With r2SCAN+U, we obtain for NaNiInF₆ (sodium nickel indium fluoride) (P321, no. 150) (remark: the magnetic order is undecided) a maximum local magnetic moment of 1.75 Bohr magnetons, a volume magnetization μ0M of 0.20 T and an energy advantage of parallel spin alignment over the best alternative arrangement of 0.0 meV per magnetic atom.

Calculations on EuNiAl₄Si₂ (europium nickel aluminum silicide) (P4/mmm, no. 123) with r2SCAN yield a maximum local magnetic moment of 6.77 Bohr magnetons, a volume magnetization μ0M of 0.59 T, a Fermi-level spin polarization magnitude of 22 % and an energy advantage of parallel spin alignment over the best alternative arrangement of 7 meV per magnetic atom.

With r2SCANh, we obtain for O₇P₂Re (R3̄, no. 148) a maximum local magnetic moment of 1.51 Bohr magnetons, a volume magnetization μ0M of 0.00 T and an energy advantage of parallel spin alignment over the best alternative arrangement of -3 meV per magnetic atom.

Calculations on Co2TcO4 (Imma) with r2SCAN+U yield a maximum local magnetic moment of 2.61 Bohr magnetons, a volume magnetization μ0M of 0.45 T and an energy advantage of parallel spin alignment over the best alternative arrangement of -75 meV per magnetic atom.

Calculations on CaCu2O3 (Pmmn) with r2SCAN yield a maximum local magnetic moment of 0.51 Bohr magnetons, a volume magnetization μ0M of 0.00 T and an energy advantage of parallel spin alignment over the best alternative arrangement of -116 meV per magnetic atom. Experimentally, CaCu2O3 (Pmmn) has an ordered moment of 0.2 μB (orthorhombic pseudo-ladder, single crystal, for Cu, neutron diffraction).

With r2SCAN+rVV10, we obtain for KMo₂Br₇ (potassium molybdenum bromide) (Pmmn, no. 59) a maximum local magnetic moment of 1.79 Bohr magnetons and a volume magnetization μ0M of 0.00 T.

Calculations on intermetallic Mn₆OsIr₆ (I4mm, no. 107) with r2SCAN yield a maximum local magnetic moment of 3.56 Bohr magnetons, a volume magnetization μ0M of 0.00 T, a Fermi-level spin polarization magnitude of 0.0 % and an energy advantage of parallel spin alignment over the best alternative arrangement of -333 meV per magnetic atom.

Calculations on Ti₃O (titanium oxide) (I4/mmm, no. 139) with r2SCAN yield a maximum local magnetic moment of 0.35 Bohr magnetons, a volume magnetization μ0M of 0.00 T, a Fermi-level spin polarization magnitude of 0.0 % and an energy advantage of parallel spin alignment over the best alternative arrangement of -6 meV per magnetic atom.

With PBE, we obtain for elpasolite Cl₆Cs₂EuNa a maximum local magnetic moment of 6.18 Bohr magnetons, a volume magnetization μ0M of 0.21 T, a Fermi-level spin polarization magnitude of 100 % and an energy advantage of parallel spin alignment over the best alternative arrangement of 2 meV per magnetic atom.

With r2SCAN+rVV10, we obtain for CsMnF₄ (cesium manganese fluoride) (P4/n, no. 85) (remark: the magnetic order is undecided) a maximum local magnetic moment of 3.24 Bohr magnetons, a volume magnetization μ0M of 0.48 T and an energy advantage of parallel spin alignment over the best alternative arrangement of 0.0 meV per magnetic atom. As measured, CsMnF4 (P4/n) has an ordered moment of 4 μB (for Mn, 2.2 K, neutron powder diffraction).

With r2SCAN, we obtain for Ta4Co3 (P6/mmm) a maximum local magnetic moment of 1.20 Bohr magnetons, a volume magnetization μ0M of 0.00 T, a Fermi-level spin polarization magnitude of 0.0 % and an energy advantage of parallel spin alignment over the best alternative arrangement of -9 meV per magnetic atom.

With HSE06, we obtain for CsVF₃ (cesium vanadium fluoride) (P6₃/mmc, no. 194) a maximum local magnetic moment of 2.22 Bohr magnetons, a volume magnetization μ0M of 0.00 T and an energy advantage of parallel spin alignment over the best alternative arrangement of -116 meV per magnetic atom.

Calculations on EuCl₂·2H₂O (C2/m, no. 12) with r2SCAN+D3 (remark: the magnetic order is undecided) yield a maximum local magnetic moment of 6.77 Bohr magnetons, a volume magnetization μ0M of 0.56 T and an energy advantage of parallel spin alignment over the best alternative arrangement of 0.0 meV per magnetic atom.

Calculations on intermetallic TiNbBe₄ (F4̄3m, no. 216) with r2SCAN yield a maximum local magnetic moment of 0.82 Bohr magnetons, a volume magnetization μ0M of 0.00 T, a Fermi-level spin polarization magnitude of 0.0 % and an energy advantage of parallel spin alignment over the best alternative arrangement of -1 meV per magnetic atom.

With r2SCAN, we obtain for Br₂FFeRb (I4/mmm, no. 139) a maximum local magnetic moment of 3.36 Bohr magnetons, a volume magnetization μ0M of 0.00 T and an energy advantage of parallel spin alignment over the best alternative arrangement of -2.6 meV per magnetic atom.

Calculations on SrVF₆ (strontium vanadium fluoride) (Fm3̄m, no. 225) with r2SCAN+U (remark: the magnetic order is undecided) yield a maximum local magnetic moment of 0.79 Bohr magnetons, a volume magnetization μ0M of 0.08 T and an energy advantage of parallel spin alignment over the best alternative arrangement of 0.0 meV per magnetic atom.

With r2SCAN, we obtain for intermetallic FeCo₅Pt₂ (P4/mmm, no. 123) a maximum local magnetic moment of 3.17 Bohr magnetons, a volume magnetization μ0M of 1.61 T, a Fermi-level spin polarization magnitude of 65 % and an energy advantage of parallel spin alignment over the best alternative arrangement of 148 meV per magnetic atom.

Calculations on Fe₆PdInN₂ (iron palladium indium nitride) (Fm3̄m, no. 225) with r2SCAN (remark: the magnetic order is undecided) yield a maximum local magnetic moment of 2.46 Bohr magnetons, a volume magnetization μ0M of 1.55 T, a Fermi-level spin polarization magnitude of 84 % and an energy advantage of parallel spin alignment over the best alternative arrangement of 1 meV per magnetic atom.

With r2SCAN+U, we obtain for RbLiMnI₄ (rubidium lithium manganese iodide) (I4̄, no. 82) (remark: the magnetic order is undecided) a maximum local magnetic moment of 4.56 Bohr magnetons, a volume magnetization μ0M of 0.00 T and an energy advantage of parallel spin alignment over the best alternative arrangement of 0.0 meV per magnetic atom.

With r2SCAN, we obtain for BaNi2Ge2O8 (P-1) (remark: the magnetic order is undecided) a maximum local magnetic moment of 0.86 Bohr magnetons, a volume magnetization μ0M of 0.00 T and an energy advantage of parallel spin alignment over the best alternative arrangement of -1 meV per magnetic atom.

With HSE06, we obtain for LaCu3Fe4O12 (C2/m) a maximum local magnetic moment of 3.70 Bohr magnetons and a volume magnetization μ0M of 0.00 T. In experiments on LaCu3Fe4O12 (Im-3), the ordered moment is 4.03 μB (for Fe, 50 K, neutron powder diffraction).

With PBE+U, we obtain for VO₂ (vanadium oxide) (Pca2₁, no. 29) a maximum local magnetic moment of 0.84 Bohr magnetons, a volume magnetization μ0M of 0.39 T and an energy advantage of parallel spin alignment over the best alternative arrangement of 17 meV per magnetic atom.

With PBE, we obtain for CoTiO₃ (cobalt titanium oxide) (R3̄, no. 148) a maximum local magnetic moment of 2.43 Bohr magnetons, a volume magnetization μ0M of 0.00 T and an energy advantage of parallel spin alignment over the best alternative arrangement of -6 meV per magnetic atom. Experiment gives it an ordered moment of 3.08 μB (for Co, at 1.5 K, by neutron diffraction, on a powder).

With r2SCAN+rVV10, we obtain for RbLiMnTe₂ (rubidium lithium manganese telluride) (I4̄m2, no. 119) a maximum local magnetic moment of 4.31 Bohr magnetons, a volume magnetization μ0M of 0.00 T and an energy advantage of parallel spin alignment over the best alternative arrangement of -85 meV per magnetic atom.